C9H9NO4 (P-1): calculated and measured properties

### Volume
| source | value | notes |
|---|---|---|
| r2SCAN+rVV10 | 8.75 Å³/atom | calculated |
| expt. | 9.14 Å³/atom | 100 K, diffraction |
| expt. | 9.83 Å³/atom | 294 K, diffraction |